PET-OMat-S (machine-learned potential) run on Ti3Pt (Pm-3n, no. 223) finished: volume = 16.0 Å³/atom [measured: volume = 15.91 Å³/atom (diffraction)]
GGA-PBEsol run on LiRhS2 (P-3m1, no. 164) finished: volume = 15.3 Å³/atom
PET-OMAD-S (machine-learned potential) run on CuZn2GaS4 (I-4, no. 82) finished: volume = 18.7 Å³/atom [measured: CuZn2GaS4 (I-42m): volume = 19.03 Å³/atom (299 K, diffraction)]
BEEF-vdW run on V2MoTe6 (C2/m, no. 12) finished: volume = 26.5 Å³/atom
PET-OMat-S (machine-learned potential) run on In2GaAlP4 (Pm, no. 6) finished: volume = 23.6 Å³/atom
EAM (force field) run on Ag3PtCu2Al2 (Fmmm, no. 69) (remark: doubtful: it relaxed to a cell whose proportions differ from the given one's by over 8%) finished: volume = 15.3 Å³/atom
HSE06+D3(BJ) run on SiTe2 (Ibam), +1.5% biaxial strain in the (001) plane finished: volume = 32.0 Å³/atom
PET-OMat-S (machine-learned potential) run on Y2AlN3 (Immm, no. 71), +1.6% biaxial strain in the (010) plane finished: volume = 13.1 Å³/atom
PET-MAD-S 1.6 (machine-learned potential) run on ScInAl2N4 (P2/m, no. 10), at 2 GPa finished: volume = 9.9 Å³/atom
r2SCAN+D3(BJ) run on SnGeAs2Se2 (Pnna, no. 52) finished: volume = 27.7 Å³/atom
rVV10 run on Hf2SnPtSe8 (P2/m), -1.2% uniaxial strain along [100] finished: volume = 25.3 Å³/atom
r2SCAN+D4 run on NaCuC2 (P4/mmm, no. 123) finished: volume = 16.8 Å³/atom